First-principles data

r2SCAN meta-GGA gives ScCr2Ga4 (I4/mmm) a lattice constant a of 6.382 Å, a lattice parameter c of 5.035 Å, a density ρ of 6.927 g/cm^3, a mean nearest-neighbor separation of 2.552 Å and a closest atom–atom distance of 2.518 Å. r2SCAN meta-GGA predicts that Hf replacing Sc in Li₂YScSe₄ (P2/m, No. 10) (1 in 4) has a lattice constant a of 6.840 Å, a cell parameter along the b axis of 3.946 Å, a lattice parameter c of 6.844 Å, an average distance from the dopant site to its 6 nearest neighbors of 2.708 Å and a change in average atomic volume of -0.650 %. HSE06 hybrid DFT gives a sheet of TiSn3S2Se6 a lattice constant a of 3.723 Å, a cell parameter along the b axis of 12.97 Å and a thickness t measured between outermost atomic centres of 3.178 Å. r2SCAN meta-GGA gives Zn replacing Cd in ordered Mg₀.₅Cd₀.₅SiP₂ (I4̄, No. 82) (1 in 4) a lattice constant a of 5.654 Å, a lattice parameter c of 10.37 Å, an average distance from the dopant site to its 4 nearest neighbors of 2.446 Å and a change in average atomic volume of -1.307 %. HSE06+D3 gives ZnS₂C₂O₆F₆ (R3̄, No. 148) a lattice constant a of 4.961 Å, a lattice parameter c of 31.02 Å, a density ρ of 2.738 g/cm^3, a mean nearest-neighbor separation of 1.426 Å and a mean interlayer spacing ⟨d⟩ of 10.34 Å. In the lab, ZnS2C2O6F6 (R-3) shows a = 4.979, c = 31.317 Å (synchrotron X-ray powder diffraction). rVV10 predicts that Hf₂Zr₂VS₁₀ (C2/m, No. 12) has a lattice constant a of 22.07 Å, a cell parameter along the b axis of 3.636 Å and a lattice parameter c of 8.524 Å. DFT (PBEsol) gives HfFeNiSi2 (I-4m2) a lattice constant a of 3.698 Å, a lattice parameter c of 9.618 Å, a density ρ of 8.815 g/cm^3, a mean nearest-neighbor separation of 2.356 Å and a closest atom–atom distance of 2.231 Å. HSE06 hybrid DFT gives Cs2Li2HfSe4 (C222) a lattice constant a of 6.398 Å, a cell parameter along the b axis of 14.40 Å and a lattice parameter c of 6.373 Å. r2SCAN meta-GGA predicts that La₄YCu₅ (P4/mmm, No. 123) has a lattice constant a of 3.586 Å, a lattice parameter c of 18.26 Å, a density ρ of 6.804 g/cm^3, a mean nearest-neighbor separation of 3.095 Å and a closest atom–atom distance of 2.982 Å. r2SCAN meta-GGA predicts that Y₈Sb₃Te₄S (R3̄m, No. 166) has a lattice constant a of 8.619 Å and a lattice parameter c of 21.33 Å. r2SCAN meta-GGA gives ordered Ga₁.₅Al₀.₅NSb (P1, No. 1) a lattice constant a of 3.279 Å, a cell parameter along the b axis of 7.387 Å and a lattice parameter c of 12.89 Å. r2SCAN meta-GGA gives SiBi₃O₇ (P6₃, No. 173) a lattice constant a of 8.114 Å and a lattice parameter c of 5.361 Å. r2SCAN+D3(BJ) gives Ru2Cl5Br (Amm2) a lattice constant a of 5.651 Å, a cell parameter along the b axis of 10.57 Å and a lattice parameter c of 6.211 Å. HSE06 hybrid DFT gives Cl replacing Br in CsScMnBr₆ (P312, No. 149) (16.7% Cl) a lattice constant a of 6.933 Å, a lattice parameter c of 8.135 Å, an average distance from the dopant site to its 2 nearest neighbors of 2.523 Å and a change in average atomic volume of -2.830 %. HSE06 hybrid DFT gives K2AlH5 (P4/mmm) a lattice constant a of 5.854 Å and a lattice parameter c of 3.629 Å. r2SCAN meta-GGA gives Hf₅Zr₂N₇ (I4/mmm, No. 139) a lattice constant a of 3.213 Å and a lattice parameter c of 31.79 Å. r2SCAN meta-GGA gives In replacing Al (site 2 of 7) in WAl₄ (Cm, No. 8) (1 in 24) a lattice constant a of 5.252 Å, a cell parameter along the b axis of 17.78 Å, a lattice parameter c of 5.251 Å, an average distance from the dopant site to its 13 nearest neighbors of 2.947 Å and a change in average atomic volume of 1.563 %. r2SCAN meta-GGA gives SrZn₂AlSi (C2, No. 5) a lattice constant a of 5.959 Å, a cell parameter along the b axis of 11.00 Å, a lattice parameter c of 4.185 Å, a density ρ of 4.641 g/cm^3, a mean nearest-neighbor separation of 2.675 Å and an average distance between Si and its 5 nearest neighbours of 2.576 Å. r2SCAN meta-GGA gives YZr₂Zn₉ (C2/m, No. 12) a lattice constant a of 9.101 Å, a cell parameter along the b axis of 5.250 Å and a lattice parameter c of 8.832 Å. DFT (PBEsol) gives Hf substituting for Mn in MnAl (P4/mmm) (1 in 16) a lattice constant a of 2.733 Å, a lattice parameter c of 3.518 Å, an average distance from the dopant site to its 12 nearest neighbors of 2.737 Å and a change in average atomic volume of 3.144 %. r2SCAN meta-GGA gives Sb replacing Ge in a sheet of Ge₂PtSe₂Te₂ (1 in 10) a lattice constant a of 3.859 Å, a cell parameter along the b axis of 11.53 Å, a thickness t measured between outermost atomic centres of 6.408 Å, an average distance from the dopant site to its 4 nearest neighbors of 2.712 Å and a relative change in area per atom of 1.876 %. r2SCAN meta-GGA predicts that YTaN₂O (Pmc2₁, No. 26) has a lattice constant a of 7.862 Å, a cell parameter along the b axis of 5.502 Å and a lattice parameter c of 5.695 Å. r2SCAN meta-GGA predicts that PtNi₃ (I4/mmm, No. 139) has a lattice constant a of 3.626 Å, a lattice parameter c of 14.45 Å, a density ρ of 12.98 g/cm^3, a mean nearest-neighbor separation of 2.557 Å and a closest atom–atom distance of 2.557 Å. r2SCAN meta-GGA gives MnI₂O₆ (P2₁, No. 4) (remark: not the ground state) a lattice constant a of 5.622 Å, a cell parameter along the b axis of 5.036 Å, a lattice parameter c of 9.681 Å and a conventional unit cell angle β of 90.28 degrees. In experiments on it, a = 11.247, b = 5.045, c = 11.246 Å (single crystal, single-crystal X-ray diffraction, on the paper's own axes). r2SCAN+D3(BJ) predicts that ordered In₀.₇₅Ga₀.₂₅Se₀.₈₇₅S₀.₁₂₅ (P3m1, No. 156) has a lattice constant a of 3.929 Å and a lattice parameter c of 33.42 Å. HSE06 hybrid DFT gives N substituting for O (site 2 of 4) in VP2O7 (P1) (1 in 28) a lattice constant a of 4.360 Å, a cell parameter along the b axis of 15.54 Å, a lattice parameter c of 8.077 Å, a d_avg (doped site to nearest atom) of 1.555 Å and a change in average atomic volume of -0.189 %. r2SCAN meta-GGA gives Ag replacing Hg in ordered Hg₀.₂₅Zn₀.₇₅Se (P3m1, No. 156) (1 in 4) a lattice constant a of 4.049 Å, a lattice parameter c of 13.57 Å, an average distance from the dopant site to its 4 nearest neighbors of 2.577 Å and a change in average atomic volume of -1.018 %. r2SCAN meta-GGA gives Ga₈Al₈ON₁₅ (R3m, No. 160) a lattice constant a of 6.288 Å and a lattice parameter c of 30.84 Å. r2SCAN meta-GGA predicts that Cu₅Al₁₁ (P4mm, No. 99) has a lattice constant a of 3.870 Å and a lattice parameter c of 15.34 Å. r2SCAN meta-GGA gives Sc replacing Sr in SrLaCu₂As₂ (P3̄m1, No. 164) (1 in 4) a lattice constant a of 4.160 Å, a lattice parameter c of 8.478 Å, an average distance from the dopant site to its 12 nearest neighbors of 3.173 Å and a change in average atomic volume of -3.312 %. DFT (PBEsol) gives a (010)-oriented film of HfAuN (about 10 Å thick (on the ordered crystal's own axes)) a lattice constant a of 3.681 Å, a cell parameter along the b axis of 6.332 Å, a mean nearest-neighbor separation of 2.293 Å and a thickness t measured between outermost atomic centres of 8.131 Å. r2SCAN meta-GGA predicts that Cu replacing Fe (next to 1 B, 4 Fe, 1 Nb and 4 Ta) in ordered Ta₀.₅Nb₀.₅FeB (Amm2, No. 38) (1 in 10) has a lattice constant a of 3.076 Å, a cell parameter along the b axis of 3.229 Å, a lattice parameter c of 13.89 Å, an average distance from the dopant site to its 10 nearest neighbors of 2.637 Å and a change in average atomic volume of 0.036 %.